Simulation summary

Ba$_3$Bi$_2$O [Pbam, orthorhombic], no spin | DFT (r2SCAN) | volume 35.9 Å³ per atom
CaNiSi [P21/c] | DFT (r2SCAN) | volume 18.5 Å³ per atom
TaW2B4 [Immm] | r²SCAN+rVV10 | volume 9.8 Å³ per atom
V$_4$Zn$_5$ [I4/mmm, tetragonal] | r²SCAN+rVV10 | volume 13.6 Å³ per atom [observed: volume = 14.22 Å³/atom (diffraction)]
hexagonal BiAlMg14 [P-6m2, No. 187] | DFT (r2SCAN) | volume 22.5 Å³ per atom
La$_4$Ti$_9$Si$_4$O$_{30}$ [C2/m, monoclinic] | DFT (r2SCAN) | volume 11.8 Å³ per atom
Na8Li16In48N [Fmmm], no spin | DFT (r2SCAN) | volume 23.8 Å³ per atom
Ag18PdN6Se5O18 [P1] | DFT (r2SCAN) | volume 14.7 Å³ per atom
InSn$_2$I$_5$ [I4/mcm, tetragonal] | r²SCAN+rVV10 | volume 36.6 Å³ per atom
Cs$_2$SnBi$_2$ [Ibam, orthorhombic] | r²SCAN+rVV10 | volume 48.9 Å³ per atom
In$_{15}$BSb$_{16}$ [Cm, monoclinic] | r²SCAN+rVV10 | volume 33.4 Å³ per atom
LiVO(AsO$_4$) [P2$_1$/m, monoclinic] | r²SCAN+U | volume 12.0 Å³ per atom [observed: LiVO(AsO4) (Pnma): volume = 11.39 Å³/atom (diffraction)]
Sc$_3$MgIn$_4$ [P4/mmm, tetragonal] | DFT (r2SCAN) | volume 22.1 Å³ per atom
MoGa$_2$ [Cmcm, orthorhombic] | DFT (r2SCAN) | volume 15.1 Å³ per atom
RuPS [P21/c] | r²SCAN+rVV10 | volume 14.9 Å³ per atom
Cu$_3$InO$_6$ [R$\bar{3}$m, rhombohedral] | r²SCAN+rVV10 | volume 14.6 Å³ per atom
La$_{10}$MgTi$_7$O$_{30}$ [P3, trigonal] | r²SCAN+rVV10 | volume 12.2 Å³ per atom
Mg$_2$ZnO$_3$ [P$\bar{3}$m1, trigonal] | hybrid DFT (HSE06) | volume 9.4 Å³ per atom
La$_2$MgRu$_2$ [C2/c, monoclinic] | DFT (r2SCAN) | volume 23.3 Å³ per atom
Al$_2$Ge$_2$O$_7$ [P$\bar{3}$1m, trigonal] | DFT (r2SCAN) | volume 12.3 Å³ per atom [observed: Al2Ge2O7 (C2/c): volume = 11.39 Å³/atom (diffraction)]
(H3O)4HfOsF12 [P-1] | r²SCAN+rVV10 | volume 9.8 Å³ per atom
testibiopalladite (PdSbTe) | DFT (r2SCAN) | volume 24.1 Å³ per atom [observed: volume = 23.27 Å³/atom (diffraction)]
La$_{12}$TaSb$_3$O$_{28}$ [C2/m, monoclinic] | r²SCANh | volume 14.9 Å³ per atom
Sr$_3$MgTa$_2$O$_9$ [P$\bar{3}$m1, trigonal] | DFT (r2SCAN) | volume 12.8 Å³ per atom
Ag$_{16}$Cu$_8$AuO$_4$(PO$_4$)$_7$ [P1, triclinic] | DFT (r2SCAN) | volume 13.0 Å³ per atom
RbBaTaS4 [Pnma] | DFT (r2SCAN) | volume 30.0 Å³ per atom
LaCoO$_3$ [C2/c, monoclinic] | hybrid DFT (HSE06) | volume 11.3 Å³ per atom [observed: volume = 11.11 Å³/atom (diffraction)]
Fe$_2$WO$_6$ [P4$_2$/mnm, tetragonal] | hybrid DFT (HSE06) | volume 10.6 Å³ per atom [observed: Fe2WO6 (Pbcn): volume = 10.59 Å³/atom (diffraction)]
HgCdTeSe [R3m] | r²SCANh | volume 31.9 Å³ per atom
Sc$_3$SbTe$_2$ [Immm, orthorhombic] | r²SCAN+rVV10 | volume 25.2 Å³ per atom
Zr$_2$PI$_2$ [P$\bar{3}$m1, trigonal] | r²SCAN+D4 | volume 27.0 Å³ per atom
Ag$_{16}$Cu$_8$P$_7$NS$_{32}$ [I$\bar{4}$, tetragonal] | r²SCANh | volume 19.7 Å³ per atom